Simulation summary

compound  space group  theory  result  expt.
K3Si(NO3)F6  No. 194  hybrid DFT (HSE06)  computed min. direct gap 5.60 eV  -
Cu2InAlS4  No. 121  hybrid DFT (HSE06)  computed min. direct gap 1.76 eV; computed band gap including spin-orbit coupling 1.75 eV  -
LaCdAsO  No. 129  r2SCAN+rVV10  computed min. direct gap 1.61 eV  -
Be2SnGeAs4  No. 82  hybrid DFT (HSE06)  computed min. direct gap 1.61 eV; computed band gap including spin-orbit coupling 1.18 eV  -
CuHg2InSe4  No. 8  hybrid DFT (HSE06)  computed min. direct gap 0.21 eV; computed band gap including spin-orbit coupling 0.16 eV  -
Bi2MgMnO6  R3  hybrid DFT (HSE06)  computed min. direct gap 3.01 eV  -
palladium thiophosphate  No. 164  hybrid DFT (HSE06)  computed min. direct gap 2.79 eV; computed band gap including spin-orbit coupling 2.54 eV  band gap 2.2 eV
AlSiSe  R-3m  hybrid DFT (HSE06)  computed min. direct gap 2.35 eV  -
corundum-type Mg4Ta2O9  No. 165  hybrid DFT (HSE06)  computed min. direct gap 5.97 eV; computed band gap including spin-orbit coupling 5.91 eV  -
Ba3ZnO4  No. 167  hybrid DFT (HSE06)  computed min. direct gap 3.50 eV  -
AgHg2InTe4  I-42m  r2SCANh  computed min. direct gap 0.50 eV; mass density 6.82 g/cm³; energy relative to competing phases 1 meV/atom  -
Pb2As2O5  P21/c  DFT (r2SCAN)  computed min. direct gap 3.36 eV  -